a thermal average over PBEsol's bands (fitted to HSE06's) run on orthorhombic LaScO3 (No. 62) finished: electrons' conductivity mass on HSE06's bands = 1.376 mₑ
r²SCAN run on Ca3ZnO (No. 63) finished: density = 2.95 g/cm³, energy above competing phases = 141 meV/atom, cohesive energy = 3.36 eV/atom, states at Fermi level = 0.37 per eV per atom
r²SCAN run on geikielite (MgTiO3) (No. 148) finished: shear modulus = 95 GPa, Young's modulus = 242 GPa
r²SCAN run on Ni6SiAs (P4/mmm), (112) surface, no spin finished: surface energy = 1.68 J/m2
a photodiode's simulation (drift-diffusion, with HSE06's gap and AMSET on r2SCAN's bands) run on AcGaO3 (No. 221) (remark: for evenly absorbed light, since the calculation absorbs none) finished: photodiode bandwidth = 2.36 GHz, saturation current density = 2249.9 A/cm²
r²SCAN run on Mg2Cd3Se5 (I-4m2) finished: electronic permittivity = 5.42, lowest optical vibration at Γ = 37 cm⁻¹, highest vibration at Γ, with the longitudinal shift = 316 cm⁻¹
Boltzmann equation in r2SCAN+U run on Cu2FeO4 (Imma) finished: share of the lattice thermal conductivity that is tunnelling between modes at 300 K by the Boltzmann equation in r2SCAN+U = 12.99 %, mean width of the phonons, as a share of their frequency, at 300 K by the Boltzmann equation in r2SCAN+U = 2.98 %
AMSET without the carriers' screening of phonons (r2SCAN's bands fitted to HSE06's, with spin-orbit coupling) run on BeSnP2 (No. 122) finished: mobility of electrons at 600 K by AMSET = 114 cm²/(V s), peak power factor with electrons at 600 K by AMSET = 31.1 μW/(cm K²), Seebeck coefficient with 10¹⁹ electrons per cm³ at 600 K by AMSET = -356 μV/K, peak figure of merit with electrons at 600 K for an assumed lattice = 0.96, mobility of electrons at 600 K by AMSET along the second-best axis = 164 cm²/(V s), rate at which polar phonons scatter electrons in the pure crystal at 600 K = 36.3 per ps
r2SCAN, harmonic run on PbHg2O4 (Pbam) finished: lowest optical phonon at Γ (negative if imaginary) by r2SCAN = 26 cm⁻¹, highest phonon at Γ without the LO shift by r2SCAN = 517 cm⁻¹, lowest phonon among the waves that double the cell (negative if imaginary) by r2SCAN = 21 cm⁻¹, most imaginary phonon (negative, or 0 if there is none) by r2SCAN = 0 cm⁻¹, top of the phonon spectrum by r2SCAN = 518 cm⁻¹, mean phonon frequency by r2SCAN = 237 cm⁻¹
Boltzmann equation in r2SCAN run on Gd3MgO (No. 221) (remark: without scattering by electrons or spins; metallic, and in good metals electrons carry most of the heat; the lattice part leaves out scattering by electrons, so may be too high) finished: ratio of the best direction's lattice thermal conductivity to the worst's at 300 K by the Boltzmann equation in r2SCAN = 1.00, lattice thermal conductivity in its worst direction at 300 K by the Boltzmann equation in r2SCAN = 7.35 W/(m K), mean lattice thermal conductivity in r2SCAN at 300 K = 7.35 W/(m K)
r2SCAN+rVV10 run on ZrNb2H6 (No. 71) finished: bulk modulus = 172 GPa
r²SCAN run on AlTaO4 (No. 12), temperature: 300 finished: lattice thermal conductivity along c at 300 K by the Boltzmann equation in r2SCAN = 14.76 W/(m K) [lab value: thermal conductivity 3.9 W/(m K) (polycrystal, 94.5% dense, 298 K, laser flash with DSC heat capacity)]